[HSE06] orthorhombic LiLa₂HO₃ [Immm]: calculated direct band gap = 3.96 eV
[r2SCAN] cubic lithium orthotitanate [P-43m]: E_f = -2.5 eV/atom
[r2SCAN+rVV10] LuBiO2Cl2 [Pmma]: E_f = -2.4 eV/atom
[r2SCAN with spin-orbit coupling, self-consistent] LiMnWCl6 [P312]: MAE per unit volume K in r2SCAN with self-consistent spin-orbit coupling = 2.48 MJ/m³, self-consistent r2SCAN magnetic anisotropy energy per magnetic atom = 1.648 meV
[PBEsol] monoclinic Na₂AgAuS₂ [C2/c]: E_f = -0.6 eV/atom
[HSE06] trigonal ScSBr [P3m1]: calculated direct band gap = 4.01 eV
[r2SCAN+rVV10] hexagonal Pt₃Tl₂ [P6₃/mmc]: calculated VBM–CBM gap = 0.0 eV; vs lab value: band gap = 0 eV (hexagonal Pt3Tl2 type, metallic, no gap)
[r2SCAN] LiCu3S2 [P1]: total magnetic moment per atom = 0.0 Bohr magnetons per atom
[r2SCAN+rVV10] triclinic arsenenic acid [P-1]: ρ_calc = 4.46 g/cm^3, E_coh per atom = 3.99 eV/atom
[r2SCAN] NaCo2S2 [P-3m1]: volume = 17 A^3/atom
[PBEsol+DMFT at 600 K] rhombohedral KTiO₂ [R-3m], double counting: following, kelvin: 600: magnetic-ion share of the DMFT DOS at the gap edge where that share is smaller (0 if gapless or if a wide band sets the gap) = 0.0 %
[r2SCAN] orthorhombic YHf₂CuGa₂ [Cmcm]: incompressibility = 99 GPa